Simulation summary

Ruddlesden-Popper Ba2SnO4 (I4/mmm), +1.5% axial strain in the [100] direction | PBEsol+D3(BJ) | theoretical smallest direct gap: 3.014 eV
Rb2HfCl2I4 (C2/m), +0.5% axial strain in the [100] direction | HSEsol | theoretical smallest direct gap: 3.286 eV | energy relative to the unstrained cell: 0.057 meV/atom | uniaxial stress, positive in tension: 0.095 GPa
wurtzite ZnTe (P6_3mc), -0.75% axial strain in the [11-20] direction | HSE06 | theoretical smallest direct gap: 2.233 eV; vs expt.: ZnTe (P63mc): band gap 2.3 eV (nanostructure, micro-photoluminescence of single nanowires at room temperature)
cubic Hf3N4 (I-43d), -3% uniaxial strain along [110] | HSE06 | theoretical smallest direct gap: 1.873 eV; vs expt.: unstrained Hf3N4 (cubic (c-Hf3N4), I-43d): band gap 1.8 eV
ilmenite-type ZnTiO3, +0.75% axial strain in the [0001] direction | r2SCAN+D3(BJ)-ATM | theoretical smallest direct gap: 3.503 eV; vs expt.: unstrained ZnTiO3 (R-3): band gap 3.1 eV
In3AlPAs3 (Pmm2), at 1 GPa | r2SCAN+SOC | theoretical smallest direct gap: 0.780 eV
HfPt3S8 (P-3m1), (0001) biaxial strain, ε = -3% | r2SCAN+D3(BJ) | theoretical smallest direct gap: 1.389 eV
GaAl2P3 (I-4m2) | WC | theoretical smallest direct gap: 1.724 eV
Hf2TiGeO8 (C222) | RS-DDH | theoretical smallest direct gap: 5.256 eV
PbGeSiN4 (Imma), on the lattice of SnGeSiN4 | HSE06 | theoretical smallest direct gap: 1.500 eV
MgZnTe2 (P-4m2) | HSE06 | theoretical smallest direct gap: 2.492 eV
Cd2HgS3 (P63mc) | PBEsol0 | theoretical smallest direct gap: 1.940 eV